{"compound": "Ge5OSe4", "space_group": "Pnma", "method": "r²SCAN+rVV10", "total magnetic moment per atom [μ_B/atom]": 0.00}
{"compound": "ZrNiAg2", "space_group": "P-1", "method": "DFT (r2SCAN)", "ΔEf [eV/atom]": -0.21}
{"compound": "CaCoSiH", "space_group": "P4/nmm", "method": "DFT (r2SCAN)", "mass per unit volume [g/cc]": 3.64, "energy above the convex hull of competing phases [meV per atom]": 65, "energy of cohesion [eV/atom]": 3.98, "D(EF) [per eV per atom]": 0.25}
{"compound": "Lu2RuO5", "space_group": "C2/m", "method": "hybrid DFT (HSE06)", "ΔEf [eV/atom]": -2.70}
{"compound": "pyroxene-type BiGaO3", "method": "hybrid DFT (HSE06)", "computed energy gap [eV]": 3.11}
{"compound": "SiTeSe", "space_group": "P2_1/m", "method": "rev-vdW-DF2", "total magnetic moment per atom [μ_B/atom]": 0.00}
{"compound": "Sc4Mg3Ag3", "space_group": "P4/nmm", "method": "DFT (r2SCAN)", "ΔEf [eV/atom]": -0.17}
{"compound": "Mo3BN5", "space_group": "P1", "method": "DFT (r2SCAN)", "mass per unit volume [g/cc]": 6.22, "energy above the convex hull of competing phases [meV per atom]": 63, "energy of cohesion [eV/atom]": 5.91, "D(EF) [per eV per atom]": 0.17}
{"compound": "YThCoC2", "space_group": "I4mm", "system": "double counting: fixed, bands: pbesol, kelvin: 600", "method": "PBEsol+DMFT at 600 K with a fixed double counting", "magnetic-ion contribution to the states at the poorer edge of the DMFT gap (0 if there is no gap or a wide band sets it) [%]": 0.00}
{"compound": "La2FeSi4", "space_group": "Amm2", "method": "DFT (r2SCAN)", "ΔEf [eV/atom]": -0.52}
{"compound": "SrCuAsF7", "space_group": "P-1", "method": "DFT (r2SCAN)", "ΔEf [eV/atom]": -2.67}
{"compound": "CuAu-ordered InGaSb2", "space_group": "P-4m2", "method": "r²SCAN+rVV10", "volume per atom [A^3/atom]": 31.6}
{"compound": "Sr3NiO5", "space_group": "I4/mmm", "method": "r²SCAN+U", "maximum on-site magnetic moment [μB]": 1.36, "saturation magnetisation μ_0M_s [T]": 0.00, "energy change from FM to the most stable non-FM ordering [meV per magnetic atom]": -2}
{"compound": "Fe8Ni", "space_group": "P63/mmc", "method": "DFT (r2SCAN)", "maximum on-site magnetic moment [μB]": 2.96, "saturation magnetisation μ_0M_s [T]": 2.44, "absolute value of the spin polarization at EF [%]": 52, "energy change from FM to the most stable non-FM ordering [meV per magnetic atom]": 109}
{"compound": "α-AuSe", "space_group": "C2/m", "method": "optB86b-vdW", "mass per unit volume [g/cc]": 9.71, "energy above the convex hull of competing phases [meV per atom]": -21, "D(EF) [per eV per atom]": 0.14}
{"compound": "K3Ag3As2", "space_group": "R-3m", "method": "AFQMC on cohesion (with the RPA's size correction)", "cohesive energy from auxiliary-field quantum Monte Carlo [eV/atom]": 2.51, "ratio of the correlation contribution to the total cohesive energy [%]": 59}
{"compound": "NaFe4Sb12", "space_group": "P2/m", "method": "DFT (r2SCAN)", "shear modulus [GPa]": 17, "modulus of elasticity [GPa]": 46}
{"compound": "Ba3RhAs3", "space_group": "P6_3/mmc", "method": "DFT (r2SCAN)", "ΔEf [eV/atom]": -0.85}
{"compound": "ThFe3Ni2", "space_group": "P6/mmm", "method": "DFT (r2SCAN)", "shear modulus [GPa]": 43, "modulus of elasticity [GPa]": 118}
{"compound": "Ac5Ge8", "space_group": "Ama2", "method": "hybrid DFT (HSE06)", "volume per atom [A^3/atom]": 27.8}
{"compound": "W26S53", "space_group": "Cm", "method": "r²SCAN+D4", "volume per atom [A^3/atom]": 19.1}
{"compound": "Mn22IrB6", "space_group": "Fm-3m", "method": "DFT (r2SCAN)", "mass per unit volume [g/cc]": 7.40, "energy above the convex hull of competing phases [meV per atom]": 56, "energy of cohesion [eV/atom]": 4.16, "D(EF) [per eV per atom]": 0.49}
{"compound": "WFeSi", "space_group": "F-43m", "method": "DFT (PBEsol)", "ΔEf [eV/atom]": -0.36}
{"compound": "SmGdCrNiSi4", "space_group": "Pmmn", "system": "(103)-oriented surface", "method": "DFT (r2SCAN)", "surface energy [J m-2]": 1.46}
{"compound": "SbSe3", "space_group": "P2_1", "method": "r²SCAN+rVV10", "total magnetic moment per atom [μ_B/atom]": 0.00}
{"compound": "K4FeTe3", "space_group": "Cc", "method": "DFT (r2SCAN)", "mass per unit volume [g/cc]": 3.13, "energy above the convex hull of competing phases [meV per atom]": 33, "energy of cohesion [eV/atom]": 2.82}
{"compound": "RbLiSe", "space_group": "P4/nmm", "method": "DFT (r2SCAN)", "volume per atom [A^3/atom]": 26.6}
{"compound": "Mg2ScN2H", "space_group": "R3m", "method": "DFT (r2SCAN)", "total magnetic moment per atom [μ_B/atom]": 0.00}
{"compound": "FeGe2", "space_group": "Cmce", "method": "DFT (r2SCAN)", "maximum on-site magnetic moment [μB]": 2.15, "saturation magnetisation μ_0M_s [T]": 0.00, "absolute value of the spin polarization at EF [%]": 0.00, "energy change from FM to the most stable non-FM ordering [meV per magnetic atom]": -139, "experiment": "FeGe2 (tetragonal Al2Cu type, I4/mcm): ordered moment = 1.2 μB (for Fe)"}
{"compound": "FeSnSe2O6", "space_group": "P-1", "method": "r²SCAN+U+rVV10", "volume per atom [A^3/atom]": 14.1}
{"compound": "ZrCo3Ga2", "space_group": "P-3m1", "method": "DFT (r2SCAN)", "maximum on-site magnetic moment [μB]": 1.21, "saturation magnetisation μ_0M_s [T]": 0.00, "absolute value of the spin polarization at EF [%]": 0.00, "energy change from FM to the most stable non-FM ordering [meV per magnetic atom]": -41}
{"compound": "Ti2FeCoSi", "space_group": "Imm2", "method": "DFT (r2SCAN)", "maximum on-site magnetic moment [μB]": 1.83, "saturation magnetisation μ_0M_s [T]": 0.24, "absolute value of the spin polarization at EF [%]": 18, "energy change from FM to the most stable non-FM ordering [meV per magnetic atom]": 22}